Simulation summary

- ceria (ceric oxide) (Fm3̄m), +1.5% shear, axes [001] and [110]: GGA-PBEsol lowest optical phonon at the zone centre (negative if imaginary) 276.0 cm⁻¹, mean electronic relative permittivity 7.816, long-wavelength refractive index (mean over directions) 2.796 [experiment: unstrained CeO2 (fluorite, Fm-3m): electronic permittivity = 5.31, refractive index = 2.2 (infrared)]
- ZrNi₂B₂ (I4/mmm): r²SCAN resistivity times mean free path, ρλ (along c) 6.717 10⁻¹⁶ Ω m²
- CdS (R3m), +2.25% biaxial strain in the (0001) plane: MACE-MPA-0 (machine-learned potential) volume 27.0 Å³/atom [experiment: unstrained CdS (F-43m): volume = 24.81 Å³/atom (diffraction)]
- Li2TlAsS4 (I-42m): GGA-PBEsol elastic constant C33 33.49 GPa, elastic constant C44 11.74 GPa, Poisson's ratio (Hill average) 0.300, longitudinal speed of sound in a polycrystal 3.512 km/s, transverse speed of sound in a polycrystal 1.877 km/s, elastic Debye temperature 223.9 K
- InGa₃Te₃S (P3m1), (0001) plane strained biaxially by -2%: MN15 calculated smallest direct gap 2.844 eV
- Sr₂PCl (R3̄m): GLLB-SC hole mass (harmonic mean over directions) 0.996 m_e
- BaMgAsH (P3m1), on the lattice of BaMgSbH: r²SCAN calculated band gap 1.82 eV
- IrAg₂Co₃ (P2/m): SevenNet-l3i5 (machine-learned potential) (remark: without LO-TO splitting) highest zone-center phonon 255 cm-1
- Ba₂CdWO₆ (I4/m): r²SCAN (remark: doubtful) electron effective mass 1.91 m_e
- Ga₃AlAs₄ (P4̄m2): DD-r²SCANH+SOC calculated smallest direct gap 1.659 eV [experiment: Ga0.75Al0.25As (alloy, F-43m): band gap = 1.81 eV (film, 300 K, direct, reflectivity)]
- InGaPSb (Pmm2): r²SCAN (remark: without LO-TO splitting) highest zone-center phonon 318 cm-1
- SnHgZn₃S₃Te₂ (Cm): GGA-PBEsol (remark: doubtful) electron effective mass 0.23 m_e
- La₄PtIn₃ (Pmm2): GGA-PBEsol formation energy -0.59 eV/atom
- Ag4Al (Cmmm): PET-OMat-S (machine-learned potential) lowest optical phonon at the zone centre (negative if imaginary) 62.90 cm⁻¹
- SrLaAu₂P₂ (P3̄m1), -3.6% axial strain along [112̄0] at fixed cross-section: r²SCAN mean distance to the nearest neighbour 2.688 Å, shortest distance from La to its first shell of neighbours 3.166 Å, longest distance from La to its first shell of neighbours 3.292 Å
- Al4B2As3Sb3 (P3m1): r²SCAN (remark: doubtful: differences from other cells or methods may come from unequal k-meshes, smearings or other settings; without LO-TO splitting) highest zone-center phonon 621 cm-1
- ScZr4Ga (Cmmm): r²SCAN lowest optical phonon at the zone centre (negative if imaginary) 74.60 cm⁻¹
- PdNiAgIn₂ (P3m1), under 4 GPa pressure: PBEsol+DMFT calculated band gap 0.00 eV
- Ca₂AuCu (Fm3̄m): vdW-DF-cx density of states within about 0.2 eV of the Fermi level 0.708 states/eV per atom, mean Fermi velocity 6.159 10⁵ m/s, shear modulus (Hill average) 27.61 GPa, Young's modulus (Hill average) 71.30 GPa, elastic constant C11 80.41 GPa, elastic constant C12 45.26 GPa
- KTlBa2Br6 (R3): AM05 calculated band gap 4.32 eV
- Al₂NP (P3m1), (0001) plane strained biaxially by -1%: PET-OMAD-S (machine-learned potential) energy relative to the unstrained cell 1.846 meV/atom, mean in-plane stress, positive in tension -2.001 GPa
- BiInO₂S (P4mm): r²SCAN+D3(BJ) (remark: doubtful) hole mass (harmonic mean over directions) 1.099 m_e
- CsNa₂YCl₆ (R3): r²SCAN+D3(BJ)-ATM volume 28.9 Å³/atom
- K₃AlGa₂O₆ (C2/m): r²SCAN (remark: doubtful) hole mass (harmonic mean over directions) 1.673 m_e
- Na₂LiIrBr₆ (P3̄m1): r²SCAN calculated smallest direct gap 2.124 eV
- Ta₂B (ditantalum boride) (R3m): rev-vdW-DF2 (remark: doubtful: it includes the strain energy of another functional's geometry) formation energy -0.31 eV/atom
- MgCd₅HfO₈ (Immm): GGA-PBEsol electron effective mass 0.19 m_e
- PbSiGe₂ (C2/m): PET-OMat-S (machine-learned potential) volume 27.1 Å³/atom
- CdHgZn₅Se₇ (R3m): HSE electron effective mass 0.11 m_e
- Mo₃Rh₂Pt (P4/mmm), lattice parameters set to V₃Rh₂Pt values: HSE12s density of states within about 0.2 eV of the Fermi level 0.341 states/eV per atom
- Ba₂SrBr₆ (P6̄2m): PBE0 calculated band gap 5.50 eV
- Ta₃In (Pm3̄n): r²SCAN calculated band gap 0.00 eV